| crystal | space group | system | functional | remark | result | observed |
|---|---|---|---|---|---|---|
| elemental silver | - | (0001) thin film, ca. 12 Å thick, outermost silver exchanged for germanium | DFT-PBE | - | electronic DOS in a window of about ±0.2 eV centered on the Fermi energy 0.376 states/eV per atom | - |
| GeBi$_2$S$_2$Te$_2$ | R3m | 2D sheet, layer count 1 | DFT (LDA) | doubtful | valence band maximum below the vacuum level 5.47 eV | - |
| Al$_3$In$_2$As$_5$ | Imm2 | Ge$_\text{As}$ defect (site 1 of 3), 10% Ge substitution | DFT-PBEsol | - | unit-cell edge length a 4.044 Å; b 20.75 Å; c-axis length 5.935 Å; average bond length at the dopant site (4 nearest neighbors) 2.537 Å; relative change in volume per atom 0.220 % | - |
| ReMoW$_2$Se$_4$S$_4$ | - | 2D sheet | DFT-PBEsol | - | workfunction 3.85 eV | - |
| BiSnSbTe$_4$ | R3m | Pb$_\text{Bi}$ defect, 1 of 4 replaced | rev-vdW-DF2 | - | substitution energy E$_{sub}$ -0.07 eV | - |
| In$_4$PSb$_3$ | Pmm2 | In$_\text{P}^{0}$ defect, 32-site supercell, all Δμ = 0 relative to the elemental phases | DFT-PBE | - | formation energy E$_f$ 1.33 eV | - |
| MnAlGe | - | (001) film, about 12 Å thick, with Ga for the outermost Al | DFT-PBE | - | workfunction 4.90 eV | - |
| bismuth triselenide | - | 2D sheet, biaxial strain ε$_∥$ = +1% | SCAN | - | electron affinity 5.30 eV | - |
| TiHfC$_2$ | C2/m | Nb$_\text{Ti}$ defect, 12.5% Nb substitution | DFT-PBEsol | - | electronic DOS in a window of about ±0.4 eV centered on the Fermi energy 0.172 states/eV per atom | - |
| Ru4CoNiAl6 | Cmmm | (010) surface, 6.2 Å film | DFT-r2SCAN | - | electronic DOS in a window of about ±0.2 eV centered on the Fermi energy 0.532 states/eV per atom; spin polarization around the Fermi energy -10.90 %; maximum site-projected spin moment 1.085 μ_B | - |
| Ca2PtZn | Amm2 | - | DFT-PBE | - | formation enthalpy -0.63 eV per atom | - |
| MnTa$_4$S$_8$ | P6$_3$/mmc | Mn$_\text{Ta}^{0}$ defect (site 2 of 2), supercell size: 26 atoms | DFT-PBE | - | electronic DOS in a window of about ±0.4 eV centered on the Fermi energy 0.272 states/eV per atom; spin polarization around the Fermi energy 33.54 %; net spin magnetization integrated over the cell 8.956 μ_B; maximum site-projected spin moment 3.829 μ_B | - |
| FeCu4Al5 | P4/mmm | - | PET-OMat-S (machine-learned potential) | - | C$_{44}$ 74.60 GPa; Voigt-Reuss-Hill Poisson ratio ν$_{VRH}$ 0.347; polycrystalline longitudinal sound velocity 5.687 km s⁻¹; transverse elastic wave velocity in the polycrystal 2.750 km s⁻¹; Debye temperature from elastic constants 392.4 K | - |
| AuNa$_3$ | Fm$\bar{3}$m | - | PET-OMat-S (machine-learned potential) | doubtful: the cell and its end members may not have kept one structure | ΔH$_{mix}$ from the Im$\bar{3}$m end members Au and Na -187.2 meV per atom | - |
| Cd2STe | P3m1 | under -0.75% of biaxial strain in the (0001) plane (on the ordered crystal's own axes) | r²SCAN0 | - | calculated maximum gap around the Fermi energy 1.909 eV; calculated energy gap between occupied and unoccupied states 1.909 eV | - |
| Sn$_2$ZrHfO$_8$ | P222 | - | DFT (LDA) | doubtful: it includes the strain energy of another functional's geometry | formation enthalpy -2.86 eV per atom | - |
| FeB-type titanium monosilicide(100) surface | - | 6.5-Å-thick slab | DFT-r2SCAN | - | surface energy γ 2.43 J m⁻² | - |
| ThCr2Si2-type Ru$_2$BaAs$_2$ | I4/mmm | - | PET-OMat-S (machine-learned potential) | - | volume per atom 22.0 Å3/atom | - |
| SnCuAg$_2$(100) surface | Pmn2$_1$ | 4.6-Å-thick slab | DFT (LDA) | - | workfunction 4.75 eV | - |
| distrontium copper trioxide | Immm | - | PBE+D3 | - | volume per atom 14.8 Å3/atom | volume = 14.54 Å³/atom (diffraction) |
| In3Ga2Te3Se2 | C2/m | - | MACE-MPA-0 (machine-learned potential) | - | volume per atom 27.2 Å3/atom | - |
| anatase HfO2 | I41/amd | (001) surface, 5.2 Å film | DFT-PBEsol | doubtful | calculated electronic band gap 3.82 eV | bulk HfO2 (phase not stated): band gap = 5.8 eV (approximate value) |
| Si2CGe | I-42d | - | SevenNet-0 (machine-learned potential) | - | formation enthalpy 0.18 eV per atom | - |
| CoPd3 | Pm-3m | neutral Co vacancy, 32-atom cell, Co-rich | DFT-PBE | - | formation energy E$_f$ 0.69 eV | - |
| rock-salt vanadium monocarbide(001) surface | Fm$\bar{3}$m | 10.3-Å-thick slab | DFT-PBEsol | - | surface energy γ 1.52 J m⁻² | VC (Fm-3m): mean surface energy = 1.35 J/m² |
| rhombohedral chromium(III) bromide | - | 2D sheet, layer count 1 | DFT (LDA) | - | valence band maximum below the vacuum level 6.31 eV | - |
| strontium tellurite | P2$_1$/m | - | DFT-PBEsol | - | bulk modulus B 56 GPa | - |
| GaIn$_4$Sb$_5$ | R3m | Sb$_\text{i}^{0}$ defect, 30-site supercell, all Δμ = 0 relative to the elemental phases | DFT-PBE | doubtful: it includes the strain energy of another functional's geometry | formation energy E$_f$ 2.26 eV | - |
| gallium(III) phosphide | R$\bar{3}$m | Va$_\text{Ga}^{0}$ defect, supercell size: 28 atoms, chemical potential limit: Ga-rich | DFT-r2SCAN | - | formation energy E$_f$ 3.25 eV | - |
| NbSiC$_2$(11$\bar{2}$0) surface | P6$_3$mc | 4.8-Å-thick slab | DFT-PBE | doubtful: the average over energy may be far from the value at the Fermi level itself, and can even change the other way | electronic DOS in a window of about ±0.2 eV centered on the Fermi energy 0.224 states/eV per atom | - |
| MgCd$_3$S$_2$Se$_2$ | Cmm2 | Va$_\text{Cd}^{0}$ defect (site 2 of 2), 32-site supercell, all Δμ = 0 relative to the elemental phases | MACE-MPA-0+D3(BJ) (machine-learned potential) | - | formation energy E$_f$ 2.55 eV | - |
| WSSe | - | neutral W vacancy in a sheet, 36-atom cell | DFT-r2SCAN | doubtful | electron affinity 4.89 eV | - |